Task: estimate the PBE+D3(BJ) result for SbTaAs2Br2 (P3m1, #156) (at 4 GPa).
Answer: calculated band gap 0.00 eV

Task: estimate the MACE-MPA-0 (machine-learned potential) result for GeO (Cmc21) (remark: doubtful: it includes the strain energy of another functional's geometry).
Answer: formation energy -1.13 eV per atom
In the lab, GeO (phase not stated) shows a formation enthalpy of -262 kJ/mol (298 K).

Q: What does AM05 give for an isolated sheet of ordered Cd0.75Zn0.25Br2 (on the lattice of Cd3ZnCl8)?
A: The calculated smallest direct gap is 3.651 eV.

Task: estimate the HSE06@PBE result for InGaAlN3 (P3m1, #156) (+1.5% biaxial strain in the (0001) plane).
Answer: calculated smallest direct gap 1.894 eV

Q: What does MACE-MPA-0 (machine-learned potential) give for Pd2RuPtGe4 (Pm, #6)?
A: The volume is 16.2 Å³ per atom.

Q: What does PBE give for NaScF4 (R-3m, #166) (remark: without LO-TO splitting)?
A: The highest zone-center phonon frequency is 466 cm⁻¹.

Task: estimate the LAK result for ordered Hf0.5Ti0.5N (P4/mmm, #123) (+3% biaxial strain in the (001) plane).
Answer: volume 11.4 Å³ per atom

Task: estimate the r2SCAN result for TaHfN (P4/nmm).
Answer: density of states within about 0.2 eV of the Fermi level 0.424 states/eV per atom

Task: estimate the LDA result for In4GaAlN6 (P3m1, #156) (+1% uniaxial strain along [11-20]).
Answer: lattice constant a 3.372 Å, lattice constant c 16.54 Å, density 6.481 g/cm³, mean distance to the nearest neighbour 2.016 Å, shortest distance from Al to its first shell of neighbours 1.858 Å and longest distance from Al to its first shell of neighbours 2.024 Å

Q: What does PBE give for Zr7NbC4 (R3m, #160)?
A: The density is 6.378 g/cm³, the mean distance to the nearest neighbour is 2.243 Å, the lattice constant a is 6.584 Å, the lattice constant c is 16.22 Å and the mean distance from the Zr site to its 3 nearest neighbours is 2.291 Å.

Q: What does PBE give for cubic Lu2O3?
A: The formation energy is -3.54 eV per atom.
In experiments on it, the formation enthalpy is -1878 kJ/mol (powder, 298 K, combustion calorimetry).

Q: What does r2SCAN+rVV10 give for zinc-blende InP (F-43m) (+2% uniaxial strain along [111], other dimensions held)?
A: The hole mass (harmonic mean over directions) is 0.161 m_e.
Experimentally, unstrained InP (zincblende, F-43m) has a hole mass of 0.6 m_e.